Simulation summary

At the r2SCAN level, tetragonal PtNb₂ (P4₂/mnm) shows a minimum anti-site pair energy of 0.16 eV.
At the r2SCAN level, B2 RuAl (Pm-3m) shows a Wulff shape elongation of 1, an ECS flatness of 1, a surface energy weighted by Wulff facet area fractions of 2.517 J m⁻², a formation energy of a 5-nanometer particle of -0.449 eV/atom and a degree of sphericity of the equilibrium crystal habit of 0.95.
According to r2SCAN+rVV10, Li3YS3 (R-3) has a bulk modulus B0 of 51 GPa.
At the an optimally tuned hybrid (PBE-based) level, tetragonal AlGaZnSe₄ (I-4) shows a short-range HFX fraction αSR (tuned) of 34.0 % and a Wannier spread Ω of the orbital used for tuning of 2.41 Å².
At the r2SCAN+U level, orthorhombic yttrium molybdate (Pbcn) shows a modulus of rigidity (G) of 16 GPa and a modulus of elasticity in tension of 42 GPa.
According to r2SCAN, the monoclinic KRbCO₃(001) surface (C2/c) (remark: may be polar) has a surface formation energy of 0.61 J m⁻².
At the r2SCAN+rVV10 level, the tetragonal Sn₄In₈Cd₃FeAs₁₆(114) surface (I-4m2) shows a surface formation energy of 0.72 J m⁻².
According to r2SCAN, the orthorhombic MnPt₂Si(112) surface (Cmcm) has a surface formation energy of 1.49 J m⁻².
At the HSE06 level, AgTa3O8 (Ibam) shows a ΔHf of -2.58 eV/atom.
At the r2SCAN+rVV10 level, rhombohedral Mo₃Se₄ (R-3) shows a volume per atom of 21.4 Å^3/atom. When it is measured, the volume is 21.06 Å³/atom (diffraction).
According to r2SCAN, hexagonal ZnBe₃Ti₂ (P6₃/mmc) has a volume per atom of 12.0 Å^3/atom.
At the HSE06 level, Sn3WO6 (R-3) shows a relative mass loss Δm/m0 for the first O₂ release step of 5.0 %.